We ran r²SCAN on Zn2Sn2S3Se (Cm) (remark: doubtful: it relaxed to a cell whose proportions differ from the given one's by over 8%) and found that its average electron effective mass is 0.91 mₑ.
When TaWSe2Te2 (P3m1) is calculated with r²SCAN+rVV10, the softest optical mode frequency at q = 0 (negative if unstable) is 20.16 1/cm.
When LuAuSi (P6_3mc) is calculated with HSE06, the average volume per atom is 19.3 Å3/atom. In the lab, LuAuSi (P-6m2) shows a volume of 18.79 Å³/atom (diffraction).
When MoAlB4 (P6/mmm) is calculated with r²SCAN, the softest optical mode frequency at q = 0 (negative if unstable) is 144.6 1/cm.
We ran GGA-PBEsol on MgZr3N (Pm-3m) and found that its density of states within about 0.2 eV of the Fermi energy is 0.472 states/eV per atom, its VRH shear modulus G is 74.85 GPa, its E_VRH is 189.7 GPa, its elastic tensor component C11 is 241.6 GPa, its elastic tensor component C12 is 83.21 GPa and its elastic tensor component C44 is 72.10 GPa.
We ran GGA-PBEsol on cubic antiperovskite Mn3AgN (remark: not the ground state) and found that its softest optical mode frequency at q = 0 (negative if unstable) is 156.3 1/cm.
We ran r²SCAN+D3(BJ)-ATM on Na2Al2SSe3 (C2) (remark: doubtful: it includes the strain energy of another functional's geometry) and found that its ΔE_f is -1.28 eV per atom.
When VRuSi (I4mm) is calculated with r²SCAN, the ΔE_f is -0.50 eV per atom.
When Pd3In (Pm-3m) is calculated with r²SCAN, the softest optical mode frequency at q = 0 (negative if unstable) is 119.0 1/cm.
When Zr3NbPd8 (C2/m) is calculated with PBEsol+DMFT, the maximum dynamically screened moment of a d shell in the paramagnetic state is 0.093 μB, the largest instantaneous d-electron local moment is 1.715 μB and the quasi-particle mass in units of the bare band mass is 1.026.
When rhombohedral perovskite BiAlO3 is calculated with PET-OMAD-S (machine-learned potential), the elastic tensor component C44 is 64.37 GPa, the Poisson's ratio ν_H in the Hill approximation is 0.269, the v_L (polycrystal) is 5.260 km s⁻¹, the v_t (polycrystal) is 2.958 km s⁻¹ and the Debye temperature (elastic) is 440.4 K.
When Mo3S3Se2Te (P3m1) is calculated with r²SCAN+D3(BJ), the average volume per atom is 19.8 Å3/atom.
When Sr3Ca5N4Se (Cm) is calculated with PET-OMat-S (machine-learned potential), the B_0 is 43 GPa.
We ran LDA on InGeCrF6 (P3) and found that its magnetization M is 0.33 μB per atom.
When wurtzite zinc(II) sulfide (P6_3mc) (uniaxial strain ε = +0.75% along [1-100]) is calculated with GGA-PBEsol, the computed E_gap is 2.13 eV. In experiments on unstrained ZnS (2H, P63mc), the band gap is 3.91 eV (2 K, gap at Gamma).
We ran HSE06+D3 on beta-GaS (P63/mmc) (+3.6% shear strain between [1-100] and [0001]) (remark: without LO-TO splitting) and found that its highest phonon wavenumber at q = 0 (without LO–TO splitting) is 370 1/cm. When unstrained GaS (β, P63/mmc) is measured, the highest zone-centre phonon is 360.7 cm⁻¹ (293 K, A1g, Raman-active modes, Raman scattering).
We ran MEAM (force field) on Si3C (P-3m1) (uniaxial strain ε = +1% along [11-20]) and found that its average volume per atom is 15.2 Å3/atom.
We ran MACE-MPA-0+D3(BJ) (machine-learned potential) on InGaSSe (Cm) (-2.25% biaxial strain in the (001) plane) and found that its E_strained − E_unstrained is 2.904 meV per atom and its half-trace of the in-plane stress tensor (compression negative) is -0.947 GPa.
When Cu3AgCl4 (I-42m) is calculated with HSE06, the softest optical mode frequency at q = 0 (negative if unstable) is 35.46 1/cm.
We ran PET-OMAD-S (machine-learned potential) on KBaSb (P63/mmc) and found that its elastic tensor component C44 is 20.61 GPa, its Poisson's ratio ν_H in the Hill approximation is 0.229, its v_L (polycrystal) is 3.162 km s⁻¹, its v_t (polycrystal) is 1.873 km s⁻¹ and its Debye temperature (elastic) is 184.6 K.
When Mg3Cu2In (P4/mmm) is calculated with HSE06, the softest optical mode frequency at q = 0 (negative if unstable) is 66.51 1/cm.
We ran HISS on Sr2Zn2GeSn (P-6m2) and found that its computed E_gap is 0.00 eV.
When CsLiH4N2 (Pm) is calculated with GGA-PBEsol, the computed E_gap is 2.35 eV.
We ran r²SCAN on WTiSiGe3 (Amm2) and found that its average volume per atom is 15.0 Å3/atom.
When HfMoS3Te (P3m1) (at a pressure of 1 GPa) is calculated with rVV10, the average volume per atom is 21.4 Å3/atom.
We ran rVV10 on InGaS3 (Cmc2_1) (uniaxial strain ε = -1% along [100]) and found that its computed E_gap is 1.31 eV. Experimentally, unstrained InGaS3 (P61) has a band gap of 2.73 eV (imaging spectroscopic ellipsometry).
When BeZnCdS2Se (P2_1) is calculated with r²SCAN, the ΔE_f is -0.95 eV per atom.
We ran HSE06 on ordered Al0.5In0.5O (I4mm) (uniaxial strain ε = +2% along [110]) and found that its computed lowest direct bandgap is 3.334 eV.
We ran r²SCAN+SOC on LaY2NC2 (P-3m1) and found that its density of states within about 0.2 eV of the Fermi energy is 1.050 states/eV per atom.
We ran MACE-MPA-0 (machine-learned potential) on BaCaAg2Sn2 (Imm2) ((100) biaxial strain, ε = -2.25%) and found that its E_strained − E_unstrained is 4.853 meV per atom and its half-trace of the in-plane stress tensor (compression negative) is -1.210 GPa.
We ran HSE06 on SrAlGaPo4 (I222) and found that its softest optical mode frequency at q = 0 (negative if unstable) is 27.97 1/cm.
When SbAsTe3 (Cm) is calculated with r²SCAN+D3(BJ), the softest optical mode frequency at q = 0 (negative if unstable) is 31.18 1/cm.